DFT results

According to DFT-r2SCAN, TaGeC2 [R3m] (remark: without LO-TO splitting) has a top zone-centre optical mode of 635 cm⁻¹.
At the DFT-PBEsol level, B2 ScRu shows a mean atomic volume of 16 A^3/atom. When it is measured, the volume is 16.43 Å³/atom (diffraction).
At the DFT-PBEsol level, rock-salt YSe shows an electron mean free path (EMFP) at 300 K of 3.601 nm.
At the DFT-PBEsol level, B1 CsBr shows a bulk modulus B of 13 GPa. Experiment gives CsBr (Pm-3m) a bulk modulus of 15.92 GPa.
According to PET-MAD-S 1.6 (machine-learned potential), zinc-blende BP [F-43m] (at 2 GPa) has an orientation-averaged phonon thermal conductivity at 300 K of 479.8 W m⁻¹ K⁻¹ and a Tr(κL)/3 at 300 K with zero isotopic mass variance of 530.0 W m⁻¹ K⁻¹. In the lab, BP (F-43m) at ambient pressure shows a thermal conductivity of 540 W/(m K).
At the DFT-HSE06 level, Mg8SnGe3 [Pm-3m] (remark: doubtful: it includes the strain energy of another functional's geometry) shows a mixing enthalpy with respect to Fm-3m Mg2Ge and Fm-3m Mg2Sn of 13.91 meV atom⁻¹.
According to PBE0@PBE, PbCN2 [R-3m] has a calculated band gap of 2.4 eV.
At the DFT (LDA) level, defect chalcopyrite CdGa2Se4 shows an electron effective mass m* of 0.12 m_e. Experiment gives it an electron mass of 0.14 m_e (single crystal, 13 K, analysis of measured exciton spectra).
According to DFT-PBE, Y2MgB6 [R-3m] has a mean atomic volume of 11 A^3/atom.
According to PET-OMAD-S (machine-learned potential), NaMg5 [P-62m] has an E_f of 0.1 eV atom⁻¹.
At the DFT-PBEsol level, ZnTe [F-43m] (at 1 gigapascals) shows an elastic modulus C44 of 33.13 GPa, a VRH Poisson's ratio of 0.307, an aggregate compressional wave velocity VP of 3.885 km s⁻¹, an aggregate shear-wave velocity VS of 2.049 km s⁻¹ and a θD^el of 226.2 K. When ZnTe (F-43m) at ambient pressure is measured, the Poisson's ratio is 0.3 (isotropic average of measured elastic constants) and the longitudinal speed of sound is 3.8 km/s (298 K). When ZnTe (cubic, F-43m) at ambient pressure is measured, the C44 is 30.8 GPa. When ZnTe (zincblende, F-43m) at ambient pressure is measured, the Debye temperature is 223 K (from elastic constants, low-temperature limit).
At the DFT-PBE level, GaBAs2 [P-4m2] (-2.4% (001) biaxial strain) (remark: doubtful: the gap is so narrow that the bands may be crossed or inverted) shows a calculated direct gap Eg,dir of 0.731 eV.
At the PET-OMAD-S (machine-learned potential) level, HfNbC2 [P-6m2] shows a softest optical mode frequency at q = 0 (negative if unstable) of 122.8 cm⁻¹.
According to TASK, Sr2ZnN2 [I4/mmm] (remark: doubtful) has a hole effective mass (harmonic mean over directions) of 1.148 m_e.
At the DFT-PBEsol level, zinc-blende AlP (+2.4% (001) biaxial strain) shows a mean atomic volume of 21 A^3/atom.
At the PET-OMAD-S (machine-learned potential) level, antifluorite Na2S [Fm-3m] shows an aggregate compressional wave velocity VP of 5.129 km s⁻¹, an aggregate shear-wave velocity VS of 2.912 km s⁻¹ and a θD^el of 339.1 K.
According to DFT-r2SCAN, InGaBP3 [Imm2] has a ρ of 4.265 g/cm3, a mean nearest-neighbour (NN) spacing of 2.243 Å, an a-axis length of 3.682 Å, a lattice parameter b of 3.683 Å, a lattice constant c of 16.55 Å and an avg. 1NN shell distance (P site) of 2.273 Å.
According to DFT-PBEsol, B3 AlAs (remark: without LO-TO splitting) has a top zone-centre optical mode of 353 cm⁻¹. In the lab, AlAs (F-43m) shows a highest zone-centre phonon of 363 cm⁻¹ (zinc blende, Raman).
According to PET-MAD-S 1.6+D3(BJ) (machine-learned potential), TiSiC2 [R3m] has an E_f of -0.2 eV atom⁻¹.
At the PW91 level, WGeSi [Fdd2] (in the unit cell of TiGeSi) shows a calculated band gap of 0.0 eV.
At the DFT-PBEsol level, B2NAs [P-4m2] shows a mean atomic volume of 9 A^3/atom.
According to MACE-MPA-0 (machine-learned potential), InB3N4 [P-43m] has an E_f of -0.1 eV atom⁻¹.
According to DFT-PBE, Al2PAs [R-3m] has an E_f of -0.3 eV atom⁻¹.
According to MACE-MPA-0 (machine-learned potential), ZrTaGe2 [P4/mmm] has an elastic modulus C44 of 31.25 GPa, a VRH Poisson's ratio of 0.300, an aggregate compressional wave velocity VP of 4.866 km s⁻¹, an aggregate shear-wave velocity VS of 2.599 km s⁻¹ and a θD^el of 324.5 K.
At the DFT (LDA) level, GaAlN2 [P4/mmm] (-3% uniaxial strain along [001]) shows a mean atomic volume of 9 A^3/atom.
According to DFT-PBEsol, KNa2CuO2 [I4mm] has a softest optical mode frequency at q = 0 (negative if unstable) of 92.73 cm⁻¹.
At the DFT-PBEsol level, AlBP2 [R3m] (+1% uniaxial strain along [11-20]) shows an a-axis length of 3.510 Å, a lattice constant c of 17.85 Å, a ρ of 2.594 g/cm3, a mean nearest-neighbour (NN) spacing of 2.077 Å, a shortest center-to-vertex distance in the B coordination polyhedron of 1.966 Å and a distance from boron to the furthest atom in its first coordination sphere of 2.126 Å.
According to PET-MAD-S 1.6 (machine-learned potential), Nb2W2CN [P4mm] has a softest optical mode frequency at q = 0 (negative if unstable) of 112.0 cm⁻¹.
According to DFT-PBEsol, KI [Fm-3m] has an a-axis length of 7.015 Å, a ρ of 3.195 g/cm3 and a mean nearest-neighbour (NN) spacing of 3.507 Å. Measurements on KI (Fm-3m) find a = 7.052 Å (NaCl structure, x-ray diffraction) and a density of 3.13 g/cm³ (cubic, specific gravity).
At the PBE+D3(BJ) level, GaAlPSb [Pmm2] (under uniaxial strain of -3.6% in the [010] direction) shows a strain energy per atom of 11.01 meV atom⁻¹ and a stress along the uniaxial loading direction (positive for tension) of -4.065 GPa.
At the DFT-PBEsol level, HfSiC2 [P3m1] (-1.6% biaxial strain in the (0001) plane) shows an aggregate shear-wave velocity VS of 2.716 km s⁻¹ and a θD^el of 388.9 K.
At the GW (G0W0 from PBE) level, zinc-blende GaP (at 1 gigapascals) shows a calculated band gap of 2.2 eV. Measurements on GaP (F-43m) find a band gap of 2.24 eV (p-type).